Simulation summary

Formula	Space group	System	Method	Remark	Result	observed
BaNiO3	P63mc	W substituting for Ni, 1 in 6	PBEsol	-	lattice constant a 5.637 Å; lattice parameter c 4.855 Å; ⟨d<sub>NN</sub>⟩ (dopant site, 6-fold coordination) 1.937 Å; relative change in volume per atom 3.124 %	-
LaPd4Sn6	-	(001) film, about 10 Å thick (on the ordered crystal's own axes)	PBEsol	-	lattice constant a 6.989 Å; nearest-neighbor distance averaged over all atoms 2.679 Å; distance between the outermost atomic planes 9.149 Å	-
LaPdNiSb<sub>2</sub>	P4/nmm	-	r2SCAN	-	lattice constant a 4.607 Å; lattice parameter c 10.09 Å	-
SnGe2SiSe8	P2	In substituting for Ge (site 2 of 2), 1 in 8	r2SCAN	-	lattice constant a 5.924 Å; b lattice parameter 9.828 Å; lattice parameter c 5.951 Å; ⟨d<sub>NN</sub>⟩ (dopant site, 4-fold coordination) 2.587 Å; relative change in volume per atom -0.007 %	-
La<sub>2</sub>SnI<sub>2</sub>	P-3m1	-	r2SCAN+D3(BJ)	-	lattice constant a 4.633 Å; lattice parameter c 10.90 Å	-
Ga<sub>3</sub>AlN<sub>3</sub>P	R3m	arsenic atom occupying a nitrogen lattice site, 8.33% As doping	r2SCAN	-	lattice constant a 6.757 Å; lattice parameter c 8.334 Å; ⟨d<sub>NN</sub>⟩ (dopant site, 4-fold coordination) 2.367 Å; relative change in volume per atom 4.453 %	-
2H-YCuO2	P63/mmc	-	HSE06	-	lattice constant a 3.522 Å; lattice parameter c 11.41 Å	a = 3.522, c = 11.42 Å (powder)
Ba<sub>2</sub>PtAs<sub>2</sub>	C2/m	-	r2SCAN	-	lattice constant a 12.17 Å; b lattice parameter 4.295 Å; lattice parameter c 11.71 Å; density 7.091 g/cc; nearest-neighbor distance averaged over all atoms 2.839 Å; lattice angle β of the conventional cell 108.6 °	-
AlBP<sub>2</sub>	Pmn2<sub>1</sub>	gallium atom occupying an aluminum lattice site, 1 of 8 replaced	r2SCAN	-	lattice constant a 3.474 Å; b lattice parameter 6.313 Å; lattice parameter c 5.743 Å; ⟨d<sub>NN</sub>⟩ (dopant site, 4-fold coordination) 2.315 Å; relative change in volume per atom -0.092 %	-
NaH<sub>4</sub>AsO<sub>5</sub>	P2<sub>1</sub>/m	tin atom occupying an arsenic lattice site, 1 of 4 replaced	HSE06	-	lattice constant a 5.786 Å; b lattice parameter 7.160 Å; lattice parameter c 5.923 Å; ⟨d<sub>NN</sub>⟩ (dopant site, 4-fold coordination) 1.951 Å; relative change in volume per atom 4.385 %	-
In<sub>7</sub>Ag	P-6m2	-	r2SCAN	doubtful: the k-mesh, or the interpolation on it, may be too coarse	lattice constant a 6.643 Å; lattice parameter c 5.261 Å	-
orthorhombic PtSi	Pnma	palladium atom occupying a platinum lattice site, 25% Pd doping	PBEsol	-	lattice constant a 5.561 Å; b lattice parameter 3.586 Å; lattice parameter c 5.938 Å; ⟨d<sub>NN</sub>⟩ (dopant site, 10-fold coordination) 2.659 Å; relative change in volume per atom -0.588 %	-
Pt<sub>2</sub>Ni<sub>3</sub>	R-3m	-	PBEsol	-	lattice constant a 2.649 Å; lattice parameter c 31.07 Å	-
Cs<sub>3</sub>H<sub>2</sub>F	I4/mmm	chlorine atom occupying a fluorine lattice site, 1 of 5 replaced	r2SCAN	-	lattice constant a 4.461 Å; lattice parameter c 18.94 Å; ⟨d<sub>NN</sub>⟩ (dopant site, 6-fold coordination) 3.387 Å; relative change in volume per atom 4.422 %	-
Fe<sub>12</sub>CoGe<sub>3</sub>	Pm-3m	-	PBEsol	-	lattice constant a 5.626 Å	-
zinc-blende AlN	-	hafnium atom occupying an aluminum lattice site, 12.5% Hf doping	r2SCAN	-	lattice constant a 4.449 Å; ⟨d<sub>NN</sub>⟩ (dopant site, 4-fold coordination) 2.035 Å; relative change in volume per atom 5.516 %	-
Pd2Bi	P-62m	Ag substituting for Pd (13-fold site), 1 in 18	r2SCAN	-	lattice constant a 7.734 Å; lattice parameter c 3.306 Å; ⟨d<sub>NN</sub>⟩ (dopant site, 13-fold coordination) 3.079 Å; relative change in volume per atom 1.254 %	-
La<sub>2</sub>Pd<sub>3</sub>ZnGe<sub>4</sub>	P-4m2	-	r2SCAN	-	lattice constant a 4.338 Å; lattice parameter c 10.37 Å	-
In<sub>2</sub>Al<sub>4</sub>As<sub>5</sub>Sb	P3m1	-	r2SCAN	-	lattice constant a 4.161 Å; lattice parameter c 20.59 Å	-
ordered Sn<sub>0.125</sub>Ge<sub>0.3125</sub>Si<sub>0.5625</sub>	P1	magnesium atom occupying a tin lattice site (next to 2 Ge and 2 Si), 1 of 4 replaced	r2SCAN	-	lattice constant a 3.952 Å; b lattice parameter 8.996 Å; lattice parameter c 10.53 Å; ⟨d<sub>NN</sub>⟩ (dopant site, 4-fold coordination) 2.559 Å; relative change in volume per atom -0.463 %	-
Pd<sub>9</sub>CuBi<sub>2</sub>	P4/mmm	-	r2SCAN	-	lattice constant a 4.043 Å; lattice parameter c 11.88 Å	-
Bi<sub>2</sub>Sb<sub>4</sub>S<sub>4</sub>Te<sub>5</sub>	-	germanium atom occupying a bismuth lattice site (next to 2 S and 4 Te) in a sheet, 1 of 4 replaced	PBEsol	-	lattice constant a 4.130 Å; b lattice parameter 10.79 Å; distance between the outermost atomic planes 7.297 Å; ⟨d<sub>NN</sub>⟩ (dopant site, 6-fold coordination) 2.984 Å; change in the in-plane area per atom -0.692 %	-
Sn<sub>7</sub>Ge<sub>4</sub>Si<sub>3</sub>	Cm	aluminum atom occupying a germanium lattice site (next to 3 Ge and 1 Sn), 1 of 12 replaced	r2SCAN	-	lattice constant a 7.416 Å; b lattice parameter 4.282 Å; lattice parameter c 24.97 Å; ⟨d<sub>NN</sub>⟩ (dopant site, 4-fold coordination) 2.598 Å; relative change in volume per atom -0.144 %	-
MgCd<sub>2</sub>O<sub>3</sub>	Cc	-	HSE06	-	lattice constant a 5.976 Å; b lattice parameter 10.44 Å; lattice parameter c 5.941 Å; density 5.621 g/cc; nearest-neighbor distance averaged over all atoms 2.046 Å; lattice angle β of the conventional cell 108.7 °	-